AgHoSb2 in No. 129 by PBEsol (remark: 4f moments left out) => net magnetization 0.0 μB per atom [lab value: saturation moment per atom = 2.175 μB (in a saturating field, in the basal plane, 2 K, magnetisation)]
H3KPtRb2 in No. 123 by r²SCAN+rVV10 => theoretical minimum direct band gap 1.61 eV
F3Mn in No. 15, temperature: 300 by r²SCAN+U (remark: without scattering by spins) => phonon thermal conductivity κph in the direction where it is highest, from the Boltzmann equation with r2SCAN+U at 300 K 5.93 W m⁻¹ K⁻¹, average κL at 300 K without isotope scattering (r2SCAN+U, phonon BTE) 4.63 W m⁻¹ K⁻¹, lattice thermal conductivity along the a axis at 300 K from the Boltzmann transport equation with r2SCAN+U 4.63 W m⁻¹ K⁻¹, b-axis κL at 300 K from the phonon BTE with r2SCAN+U 3.34 W m⁻¹ K⁻¹, phonon thermal conductivity in the c direction at 300 K from the BTE with r2SCAN+U force constants 5.35 W m⁻¹ K⁻¹
GeK2O3 in No. 36 by r2SCAN => theoretical minimum direct band gap 3.89 eV
BaCd2Tl2 in I4/mmm by r2SCAN => atomic volume 31 A^3/atom
LaN2 in No. 15 by r2SCAN => atomic volume 15 A^3/atom
Au3TaTe4 in No. 215 by r²SCAN+rVV10 => net magnetization 0.0 μB per atom
InO6SbSn in No. 8 by HSE06 => net magnetization 0.0 μB per atom